Computed values

Crystal & Symmetry & System & Functional & Remark & Result & lab value \\
\hline
orthorhombic Mg₂Cd₃Hg₃Se₈ & P222 & - & DFT-PBE & - & computed maximum gap around the Fermi energy 0.356 eV; computed energy gap between occupied and unoccupied states 0.356 eV & - \\
AlN & Fm-3m & - & DFT-r2SCAN & - & unit cell dimension a 4.038 Å; mass density 4.136 g/cm³; nearest-neighbor distance averaged over all atoms 2.019 Å; average distance d_avg from Al to the 6 nearest atoms 2.019 Å & a = 4.045 Å (rock-salt (B1), X-ray powder diffraction); AlN (wurtzite, P63mc): density 3.26 g/cm³ (300 K) \\
rhombohedral InGaPSb & R3m & Pb substitutional on In (Pb_In), 1 in 7 & PET-OMat-S (machine-learned potential) & - & substitution energy 0.78 eV & - \\
orthorhombic Mn₂AuAl & Pmmm & - & WC & - & electronic density of states near the Fermi level (within about 0.2 eV) 0.804 states/eV per atom; average Fermi velocity 3.094 10⁵ m/s; spin polarisation of the electronic states near the Fermi level -43.98 %; highest spin magnetic moment among all atomic sites 2.888 Bohr magnetons & - \\
Ta2AsP & P-6m2 & (11-20) surface, 10.0 Å film & r²SCAN+SOC & doubtful: it includes the strain energy of another functional's geometry & surface energy 2.44 J m-2 & - \\
tetragonal IrRhAl₂(110) slab & P4/mmm & 10.5 Å film & DFT-r2SCAN & - & nearest-neighbor distance averaged over all atoms 2.537 Å; geometric slab thickness excluding atomic radii 8.630 Å; shortest interatomic distance d_min 2.492 Å & - \\
rhombohedral SrTaO₃ & R-3m & - & DFT-r2SCAN & - & electronic density of states near the Fermi level (within about 0.4 eV) 0.224 states/eV per atom & - \\
tetragonal Cu₂NF & P-4m2 & neutral vacancy on the N sublattice (V_N), 32-atom cell & DFT-PBE & - & mean outward NN displacement Δr around the defect -0.208 Å; largest host-atom relaxation distance 0.555 Å & - \\
Ta3Br8 & P-3m1 & sheet, 2 layers & PBE+D3(BJ) & - & cleavage energy Ecl 0.35 J m-2 & - \\
Li2AgSn2 & I41/amd & (001) surface, 14.9 Å film & DFT-PBE & - & computed E_gap 0.00 eV & - \\
Mg2ZnCl6 & - & Se substituting for Cl (next to 1 Mg and 2 Zn) in a sheet, 1 in 18 & DFT-PBE & doubtful & ionization potential 7.18 eV & - \\
Cd3Hg3Se2Te4 & P1 & Ag substituting for Hg (site 1 of 3), 1 in 6 & MACE-MPA-0 (machine-learned potential) & - & substitution energy 0.09 eV & - \\
monoclinic ordered Hf₀.₅Zr₀.₅O₂(010) slab & Pc & 15.7 Å film & DFT-PBEsol & - & conduction band minimum below the vacuum level 3.55 eV & - \\
rhombohedral CaCdSn₂O₆ & R3 & - & DFT-PBEsol & - & isotropic aggregate VP 5.707 km/s; transverse wave speed cT in a polycrystalline solid 2.932 km/s; Debye characteristic temperature from elastic data 409.1 K & - \\
cubic ordered In₀.₂₅Ga₀.₇₅As & P-43m & Pb substitutional on In (Pb_In), 1 in 4 & DFT-PBEsol & doubtful & substitution energy 1.39 eV & - \\
HfTiO4 & P2/c & (001) surface, 10.2 Å film & DFT-HSE06 & - & computed E_gap 3.75 eV & HfTiO4 (orthorhombic, Pbcn): optical gap 3.42 eV (film, annealed, indirect allowed transition, XPS Hf:Ti 0.38:0.62, optical absorption) \\
tetragonal Sr₂TiSnO₆ & P4/mbm & - & SevenNet-l3i5 (machine-learned potential) & - & volume 13.0 Å^3/atom & - \\
monoclinic BiSbSeTe₂ & P2₁/m & 2D sheet, 3 layers & HSE06@PBE & - & computed E_gap 0.67 eV & - \\
tetragonal ordered Zr₀.₅Ti₀.₅N(110) slab & P4/mmm & 8.8 Å film & DFT-PBEsol & - & surface energy 1.48 J m-2 & - \\
trigonal TaNbC & P31m & - & DFT-PBEsol & - & electronic density of states near the Fermi level (within about 0.4 eV) 0.425 states/eV per atom & - \\
tetragonal Zn₂HfO₄ & I4₁/amd & N substitutional on O (N_O), 1 in 16 & SevenNet-0+D3(BJ) (machine-learned potential) & - & substitution energy 4.45 eV & - \\
orthorhombic MgCu₂ZnO₄ & Pmmm & - & DFT-PBEsol & - & average distance d_avg from Cu to the 6 nearest atoms 2.103 Å & - \\
w-BN(10-10) slab & - & 4.4 Å film & DFT-HSE06 & - & computed E_gap 5.52 eV & bulk BN (hexagonal, P63/mmc): band gap 6.4 eV (approximate) \\
zinc-blende Si₀.₅Ge₀.₅(110) slab & - & 7.9 Å film, hydrogen-capped & DFT (LDA) & - & ionization potential 4.70 eV & - \\
In6Ga6As2PSb9 & P1 & - & DFT-r2SCAN & - & E_form -0.25 eV/atom & - \\
M'-YTaO₄(010) slab & P2/c & 5.4 Å film & DFT-PBEsol & - & computed E_gap 4.64 eV & YTaO4 (P2/c): optical gap 5.1 eV (at an unstated temperature, from absorption and luminescence, on a powder) \\
trigonal InAl₂P₂As & P3m1 & neutral vacancy on the Al sublattice (V_Al) (next to 1 As and 3 P), 24-atom cell & vdW-DF2 & doubtful: the moment doesn't fit the electron count, so bands are partly filled on this k-mesh & cell spin magnetic moment 1.118 Bohr magnetons; highest spin magnetic moment among all atomic sites 0.341 Bohr magnetons & - \\
cubic Mg₂Pb(111) slab & Fm-3m & 8.0 Å film & DFT-PBEsol & - & conduction band minimum below the vacuum level 3.33 eV & - \\
orthorhombic Pt₅NiGe₃Si & Amm2 & Sb substitutional on Ge (Sb_Ge) (7-fold site), 1 in 9 & DFT-PBEsol & - & substitution energy 0.71 eV & - \\
trigonal In₄Ga₂PAs₅ & P3m1 & S substitutional on As (S_As) (site 2 of 5), 1 in 15 & MACE-MPA-0 (machine-learned potential) & - & substitution energy -0.33 eV & - \\
monoclinic LaY₅Al₂O₁₂ & Cm & - & HSE06@PBE & - & computed E_gap 6.09 eV & - \\
trigonal In₂AlN₃ & P3m1 & C substitutional on N (C_N) (site 1 of 6), 16.7% C & DFT-r2SCAN & doubtful & cell spin magnetic moment 0.323 Bohr magnetons; highest spin magnetic moment among all atomic sites 0.169 Bohr magnetons & - \\